Calculated properties

## F6 Hg1 Na1 Rb1 (space group P312), lattice fixed to that of CsNaHgF₆
HSE06 results
mean density of states in a window of roughly ±0.2 eV centred on E_F: 1.200 states/eV per atom

## N1 Ta1 (space group Pm-3m), lattice fixed to that of WN
PBEsol results
remark: doubtful
λ_e-ph: 3.188
electronic MFP λ_e (T = 300 K): 1.228 nm

## LiPd2Sn (space group Fm-3m)
HSE06 results
remark: without LO-TO splitting
highest phonon wavenumber at q = 0 (without LO–TO splitting): 350 cm^-1

## Fe1 Ga1 In1 Mn1 (space group Pmmm)
HSE06 results
net spin moment: 1.67 μB per atom

## Al3 As1 P2 (space group Imm2), at a pressure of 3 GPa
HSE06 results
calculated minimum direct energy gap: 2.231 eV

## Ba1 Zn1 (space group Cmcm)
PBEsol results
mean density of states in a window of roughly ±0.4 eV centred on E_F: 0.914 states/eV per atom
Drude ħω_p (rms average over x, y and z): 2.743 eV
ρ_0λ averaged over transport directions: 25.05 10⁻¹⁶ Ω m²
total energy with respect to the CsCl structure type: -15.16 meV per atom

## Ni1 Pt2 Ru3 (space group P4/mmm), +1.5% (100) biaxial strain, out-of-plane dimension fixed
WC results
calculated electronic band gap: 0.00 eV

## Cu1 Ga2 Pd1 (space group P4/mmm)
PBEsol results
remark: without LO-TO splitting
highest phonon wavenumber at q = 0 (without LO–TO splitting): 204 cm^-1

## Al1 Ba3 F1 O4 (space group I4/mcm)
AK13 results
orientationally averaged electronic relative permittivity ε_r,∞: 3.360
polarization-averaged long-wavelength refractive index: 1.833
birefringence (n_e − n_o): -0.018

## Bi1 Mg4 P2 Rb1 (space group R-3m)
optB86b-vdW results
remark: doubtful: it includes the strain energy of another functional's geometry
ΔH_f: -0.54 eV/atom

## Sb2 Te5 (space group Fdd2), lattice fixed to that of As₂Te₅
PBE0-1/3 results
calculated electronic band gap: 1.88 eV

## In1 Ir2 Zr1 (space group P4/mmm)
PBEsol results
calculated electronic band gap: 0.00 eV

## Ba1 Ga3 In1 (space group Fmm2)
PBEsol results
atomic volume: 23.7 Å³/atom

## ordered Sn₀.₅Ge₀.₂Si₀.₃ (space group R3m)
PBEsol results
lowest Γ-point phonon frequency excluding acoustic modes (imaginary reported as negative): 26.89 cm^-1

## Cd5 Mg1 Te7 Zn1 (space group Cm)
vdW-DF2 results
atomic volume: 37.1 Å³/atom

## Ti6GaSi (space group Pm-3)
PBEsol results
ΔH_f: -0.43 eV/atom

## ordered Sn₀.₅Si₂.₅N₄ (space group Pm)
PBEsol results
bulk modulus B: 183 GPa

## Be3 Hg1 S2 Se2 (space group Cmm2)
MACE-MPA-0 (machine-learned potential) results
atomic volume: 18.9 Å³/atom

## ordered Mg₀.₄Cd₀.₂Hg₀.₂Zn₀.₂Te (space group Cm)
PBEsol results
hole eff. mass (directional harmonic avg.): 0.219 m_0
G_VRH: 14.22 GPa
aggregate Young's modulus Y (VRH): 38.20 GPa
ν_H: 0.343
longitudinal wave speed c_L in a polycrystal: 3.309 km s⁻¹

## Hg2 Pb1 S4 Zn1 (space group R3m)
r2SCAN results
ΔH_f: -0.43 eV/atom

## ordered Si₁.₅Ge₀.₅C₃ (space group Cm), +1.5% (100) biaxial strain, out-of-plane dimension fixed
r2SCAN results
remark: without LO-TO splitting
highest phonon wavenumber at q = 0 (without LO–TO splitting): 945 cm^-1

## Au1 C2 Nb4 S1 (space group P-6m2)
PBEsol results
remark: without LO-TO splitting
highest phonon wavenumber at q = 0 (without LO–TO splitting): 659 cm^-1

## SrZnSi (space group P63/mmc), on the lattice of BaZnSi
HSE06 results
mean density of states in a window of roughly ±0.2 eV centred on E_F: 0.180 states/eV per atom

## 1T-SiTe₂, +1% strain applied along the [11-20] axis
optB88-vdW results
atomic volume: 29.4 Å³/atom

## Ag1 Br3 Cl1 Cs1 Cu1 Tl1 (space group P1)
PBEsol results
ΔH_f: -0.89 eV/atom

## Ag1 Au1 Zr2 (space group Cmmm)
LDA results
calculated electronic band gap: 0.00 eV

## Au1 Ni2 Pt3 (space group P4/mmm)
LDA results
mean density of states in a window of roughly ±0.2 eV centred on E_F: 1.503 states/eV per atom
spin polarization near the Fermi level: -23.95 %
max. atomic spin moment m_s: 0.512 μB

## L12 ZrAl3 (space group Pm-3m)
EAM (force field) results
lowest Γ-point phonon frequency excluding acoustic modes (imaginary reported as negative): 91.91 cm^-1

## ordered In₀.₂₅Al₀.₇₅As₀.₅Sb₀.₅ (space group R3m)
PBEsol results
remark: without LO-TO splitting
highest phonon wavenumber at q = 0 (without LO–TO splitting): 359 cm^-1

## ordered Hf₀.₅Zr₁.₅NbN₃ (space group P-6m2)
PBEsol results
lowest Γ-point phonon frequency excluding acoustic modes (imaginary reported as negative): 71.34 cm^-1
basal-plane ρ_e-ph at 300 K: 60.86 μΩ-cm
ρ_ph(300 K) along c: 21.20 μΩ-cm
λ_e-ph: 0.425
electronic MFP λ_e (T = 300 K): 4.502 nm

## B2NAs (space group I-42d), on the lattice of B2NP
PBEsol results
calculated minimum direct energy gap: 2.006 eV

## Al5C3N (space group P63mc), +3% biaxial strain in the (10-10) plane, other dimensions held
r2SCAN+D3(BJ)-ATM results
calculated electronic band gap: 0.97 eV
expt.: unstrained Al5C3N (alloy, P63/mmc): band gap 2.2 eV